Simulation summary

Within B3LYP, layered hexagonal AlN in P63/mmc (-1.2% uniaxial strain along [0001]) is found to have a calculated min. direct gap of 5.274 eV. Experiment gives AlN (F-43m) a smallest direct gap of 5.93 eV (film, spectroscopic ellipsometry).

Within DFT (PBEsol), Ru$_2$Rh$_3$CoAl$_6$ in Pmmm (-3% [001] uniaxial strain) is found to have a calculated band gap E$_g$ of 0.00 eV.

Within rev-vdW-DF2, alpha-PbO in P4/nmm (-1.5% biaxial strain in the (001) plane) is found to have a strain along the (001) plane normal of 2.390 %.

Within CHGNet 0.3.0 (machine-learned potential), NbC in P63/mmc is found to have a lowest optical phonon frequency at Γ (imaginary shown as negative) of 120.6 1/cm.

Within PET-OMAD-S (machine-learned potential), ordered In$_{0.2}$Sc$_{0.6}$Al$_{0.2}$N in Cm is found to have a Hill shear modulus of 125.8 GPa, a Hill Young's modulus E$_H$ of 312.5 GPa, a Poisson's ratio (Hill) of 0.243, a speed of sound (longitudinal, polycrystalline) of 8.366 km s⁻¹, a polycrystalline transverse sound velocity of 4.877 km s⁻¹ and a Debye temperature Θ$_D$ from the average sound velocity of 726.6 K.

NiAs-type NbS in P6$_3$/mmc ((0001)-plane biaxial strain: +3%, cell clamped out of plane) was studied in CHGNet 0.3.0 (machine-learned potential) (remark: without LO-TO splitting), where its highest optical phonon frequency at Γ equals 239 1/cm.

Within PW91, HfWN$_2$ in P-6m2 (under biaxial strain of -1.2% in the (0001) plane) is found to have an electronic density of states near the Fermi level (within about 0.2 eV) of 0.230 states/eV per atom and a mean carrier speed at the Fermi energy of 2.816 10⁵ m/s.

Within SevenNet-0 (machine-learned potential), ordered Ba$_{0.8}$Ca$_{0.2}$O in I4/mmm is found to have an average volume per atom of 20.7 Å^3/atom.

Within DFT (PBEsol), BaPbTi$_2$O$_6$ in P4/mmm is found to have a ΔH$_f$ of -2.83 eV atom⁻¹.

Fe$_3$Co$_3$AsP$_2$ in Pm was studied in DFT (PBE), where its electronic density of states near the Fermi level (within about 0.2 eV) equals 0.650 states/eV per atom, its spin polarization P close to the Fermi level equals -72.56 % and its maximum site-projected spin moment equals 2.134 μB.

Within GFN1-xTB (tight binding), ordered W$_{0.5}$Mo$_{0.5}$S$_2$ in P-6m2 (under biaxial strain of -1% in the (0001) plane) (remark: doubtful: it relaxed to a cell whose proportions differ from the given one's by over 8%) is found to have an average volume per atom of 17.0 Å^3/atom.

Within mBJ, Pb3HfTi2O9 in P-3m1 is found to have a harmonic average of the effective mass of holes over crystal directions of 0.585 m0.